{"compound": "tetragonal AgPd6Ti", "space_group": "P4/mmm", "method": "DFT-r2SCAN", "Ti 3d contribution to N(E_F) in states per eV per Ti atom": 0.67, "Pd 4d contribution to N(E_F) in states per eV per Pd atom": 0.70, "Ag 4d contribution to N(E_F) in states per eV per Ag atom": 0.12}
{"compound": "trigonal RuFeBaO6", "space_group": "P312", "method": "r2SCAN+U", "d ln M/d ln V": 0.21, "K [GPa]": 68.7}
{"compound": "YPdGa5", "space_group": "P4/mmm", "method": "DFT-r2SCAN", "real relative permittivity (n² − k²) at 633 nm": -0.61, "optical dielectric constant (imaginary part, 633 nm)": 28}
{"compound": "cubic SnIn3", "space_group": "Fm-3m", "method": "DFT-r2SCAN", "tin 5p occupation number per atom": 2.3, "tin 5p band centre (filled states only, Fermi level at zero) [eV]": -2.94}
{"compound": "Sc2TaAl9", "space_group": "P4/mmm", "method": "DFT-r2SCAN", "avg. Bader vol. (Sc) [Å3]": 11.5, "avg. Bader vol. (Ta) [Å3]": 23.9, "avg. Bader vol. (Al) [Å3]": 16.9}
{"compound": "Pt4AuP", "space_group": "C2/c", "method": "DFT-r2SCAN", "L*": 77, "CIELAB a* (+ red, − green)": 0.00, "CIELAB b*": 3, "CIELAB chroma C*": 3}
{"compound": "Nd(HSeO3)(SeO3)·2H2O", "space_group": "P212121", "method": "r2SCAN+rVV10", "m_e* along b [m_0]": 3.5, "electron effective mass m_e* along the a direction [m_0]": 3.9, "m_e*[001] [m_0]": 4.9}
{"compound": "monoclinic BiNiAs", "space_group": "P21/c", "method": "DFT-r2SCAN", "nickel electric field gradient (V_zz) [×10²¹ V/m²]": 1.47, "electric field gradient asymmetry η at the nickel nucleus": 0.82, "absolute value of eQV_zz/h at the nickel nucleus [MHz]": 5.75, "position of the highest-frequency peak in the nickel NQR spectrum [MHz]": 3.18, "bismuth electric field gradient (V_zz) [×10²¹ V/m²]": -18.2, "electric field gradient asymmetry η at the bismuth nucleus": 0.40}
{"compound": "tetragonal TlAu4RbP2", "space_group": "I-4", "method": "r2SCAN+rVV10 shifted to the HSE06 gap", "long-wavelength refractive index": 3.41, "high-frequency dielectric constant": 11.6, "real refractive index (589 nm)": 3.77, "long-wavelength birefringence": 0.684, "optical anisotropy Δn (589 nm)": 0.517, "direct absorption edge (α = 1 μm⁻¹) [eV]": 1.61}
{"compound": "triclinic Au5Si", "space_group": "P1", "method": "DFT-r2SCAN", "gold 5d occupation number per atom": 9.7, "gold 5d band centre (filled states only, Fermi level at zero) [eV]": -4.68, "silicon 3p occupation number per atom": 3.1, "silicon 3p band centre (filled states only, Fermi level at zero) [eV]": -4.66}
{"compound": "Ba2Y2Bi2S", "space_group": "I4/mmm", "method": "r2SCAN+rVV10", "shear modulus [GPa]": 22.9, "tensile modulus [GPa]": 58.8, "Poisson ratio": 0.28, "theoretical density [g/cm^3]": 6.22, "K [GPa]": 44.8, "universal elastic anisotropy (A_U)": 2.2}
{"compound": "orthorhombic Sn4AuBa", "space_group": "Cmcm", "method": "DFT-r2SCAN", "mean atomic volume [Å^3/atom]": 29}
{"compound": "KBe3VF9", "space_group": "P-6c2", "method": "r2SCAN+U", "mean atomic volume [Å^3/atom]": 13}
{"compound": "monoclinic IrRuLa4", "space_group": "C2/c", "method": "DFT-r2SCAN", "worst-axis ρ_0λ [×10⁻¹⁶ Ω m²]": 44.5}
{"compound": "GeO2", "space_group": "Ima2", "method": "DFT-r2SCAN", "mean atomic volume [Å^3/atom]": 19, "measured": "GeO2 (P42/mnm): volume 9.20 Å³/atom (diffraction)"}
{"compound": "monoclinic Mo2MnCsO8", "space_group": "C2/m", "method": "r2SCAN+U", "maximum spin moment within an atomic sphere [μ_B]": 3.33}